First-principles data

* Al2PAs (R3m), -0.5% biaxial strain in the (0001) plane: GGA-PBEsol out-of-plane strain ε⊥ for the (0001) orientation 0.278 %
* NbW3S7Se (P3m1, No. 156): GFN1-xTB (tight binding) bulk modulus 59 GPa
* PbTiO3 (Amm2, No. 38): r²SCAN volume 12.6 Å³/atom; vs experimental value: PbTiO3 (P4mm): volume 12.66 Å³/atom (90 K, diffraction)
* AlB2P3 (Cmcm, No. 63), under 6 GPa pressure: LDA computed bandgap 0.00 eV
* CoNiCu (Cm): MACE-MPA-0 (machine-learned potential) bulk modulus 165 GPa
* CuGaO2 (R3m, No. 160): GGA-PBEsol electronic density of states near the Fermi level (within about 0.2 eV) 0.358 states/eV per atom, Fermi velocity averaged over the Fermi surface 1.792 10⁵ m/s
* VReSe4, two-dimensional crystal, at the lattice parameters of VReS4: r²SCAN mh* (harmonic average over directions) 1.128 m0
* SnGe (Imm2): rSCAN electronic density of states near the Fermi level (within about 0.2 eV) 0.058 states/eV per atom
* In3Te2S (I4/mmm, No. 139), under 3 GPa pressure: r²SCAN+rVV10 volume 26.0 Å³/atom
* In4ScAlAs5N (P3m1): PET-OMat-S (machine-learned potential) E_form -0.27 eV/atom
* NiCu2Hg (P4/mmm, No. 123): r²SCAN E_form 0.13 eV/atom
* LuAl2BO6 (R32): MACE-MPA-0 (machine-learned potential) elastic stiffness c11 211.1 GPa, elastic stiffness c12 254.6 GPa, elastic stiffness c13 50.90 GPa, elastic stiffness c33 283.2 GPa, elastic stiffness c44 2.15 GPa
* MnFe2Co (Imm2, No. 44): GGA-PBE E_form 0.05 eV/atom
* Co3NiSi4 (P21): LDA computed bandgap 0.00 eV
* KInSe2 (I-42d): GGA-PBEsol crystal density 4.078 g/cm3, mean nearest-neighbor separation 2.746 Å, lattice constant a 7.505 Å, length of lattice vector c 9.016 Å, ⟨dNN⟩ (K site, 4-fold coordination) 3.235 Å
* In4Ga3ScN8 (Pm): GFN1-xTB (tight binding) lowest Γ-point phonon frequency excluding acoustic modes (imaginary reported as negative) 39.03 cm⁻¹
* SrGeO3 (R32, No. 155): r²SCAN+rVV10 volume 12.6 Å³/atom; vs experimental value: SrGeO3 (C2/c): volume 15.91 Å³/atom (293 K, diffraction)
* ZrSnSi2O8 (Immm, No. 71), under biaxial strain of -3% in the (001) plane: CHGNet 0.3.0 (machine-learned potential) volume 9.8 Å³/atom
* Pb2O3 (P2_1/c, No. 14), +3.6% uniaxial deformation along [100]: GGA-PBE mh* (harmonic average over directions) 2.329 m0, energy relative to the unstrained structure 6.599 meV/atom, longitudinal stress in uniaxial tension (+) or compression (−) 3.511 GPa
* YIn2GaP4 (Pmm2, No. 25): GGA-PBE volume 21.0 Å³/atom
* ordered Sn0.5Si0.5O2 (P-3m1, No. 164): PBE+U CBM effective mass 0.46 m0
* W3MoO12 (P4), -3% uniaxial strain along [001]: GGA-PBE CBM effective mass 0.23 m0
* cubic perovskite CaTiO3: GGA-PBEsol (remark: without LO-TO splitting) highest optical phonon frequency at Γ 589 cm⁻¹
* HfSnSe2Te2, two-dimensional crystal, uniaxial ΔL/L0 = +4% along the in-plane direction orthogonal to a shortest lattice vector: GGA-PBE in-plane lateral strain -0.552 %
* Mg2CeLa (Fm-3m, No. 225): PET-OMat-S (machine-learned potential) volume 29.9 Å³/atom
* AlGa2N3 (P-3m1, No. 164): PBE0 computed lowest direct band-gap energy E_dir 4.534 eV; vs experimental value: AlGa2N3 (alloy, P63mc): band gap 4.09 eV (film, photoluminescence peak)
* fluorite-type SrCl2 (Fm-3m): GGA-PBE CBM effective mass 0.39 m0
* MnS2 (Pa-3, No. 205), -2.25% uniaxial deformation along [111]: GGA-PBEsol computed bandgap 0.00 eV
* Hf2Ti2NbN5 (Cm, No. 8): MACE-MPA-0 (machine-learned potential) (remark: without LO-TO splitting) highest optical phonon frequency at Γ 554 cm⁻¹
* Al4HfZrC5 (R3m, No. 160), -3% (0001) biaxial strain, out-of-plane dimension fixed: GGA-PBEsol electronic density of states near the Fermi level (within about 0.4 eV) 0.154 states/eV per atom, energy relative to the unstrained structure 36.84 meV/atom, average in-plane stress (tensile positive) -17.76 GPa
* Hf6CoBi2 (P-62m, No. 189): PET-OMAD-S (machine-learned potential) volume 20.8 Å³/atom
* Co2CuAl (P3m1, No. 156): RPBE electronic density of states near the Fermi level (within about 0.2 eV) 0.827 states/eV per atom, Fermi velocity averaged over the Fermi surface 2.744 10⁵ m/s, DOS spin polarization near EF -55.65 %, highest spin magnetic moment among all atomic sites 1.755 μB